DFT results

1. SnSiO4 (P21): HSE06@PBE calculated VBM–CBM gap 4.3 eV
2. zinc-blende ZnSe (F-43m): HSE06@PBE calculated VBM–CBM gap 2.4 eV; vs lab value: band gap 2.58 eV (sphalerite, at Γ)
3. AlB2N3 (Amm2, #38): r2SCAN calculated VBM–CBM gap 2.9 eV
4. Al4ISe2S (Cm): PBE calculated VBM–CBM gap 0.0 eV
5. GeInSbTe4, 2D sheet: HSE06 calculated VBM–CBM gap 0.8 eV
6. WReTe4 (P-6m2, #187): SCAN calculated VBM–CBM gap 0.0 eV
7. LiInO2 (R-3m, #166): PBE+D3(BJ) calculated VBM–CBM gap 2.2 eV; vs lab value: LiInO2 (I41/amd): optical gap 4.0 eV (from a Tauc plot, at an unstated temperature, by diffuse reflectance, on a powder)
8. ideal beta-cristobalite GeO2: LDA calculated VBM–CBM gap 2.8 eV; vs lab value: GeO2 (rutile, P42/mnm): band gap 4.68 eV (10 K, optical absorption)
9. ordered Mg0.25Cd0.25Zn0.5S (P3m1, #156), under biaxial strain of +1.5% in the (0001) plane, other dimensions fixed: AM05 calculated VBM–CBM gap 1.6 eV
10. ordered Si0.5Ge0.5 (P-3m1, #164): rev-vdW-DF2 calculated VBM–CBM gap 0.2 eV; vs lab value: Si0.5Ge0.5 (alloy, amorphous): optical gap 1.43 eV (film, hydrogenated a-Si,Ge:H, about 50 at.% Ge, magnetron sputtered, Tauc plot)
11. InTlTeSe (Ima2, #46): PBEsol calculated VBM–CBM gap 0.3 eV
12. CsI (Fm-3m): HSE06@PBE calculated VBM–CBM gap 4.9 eV; vs lab value: CsI (Pm-3m): band gap 6.2 eV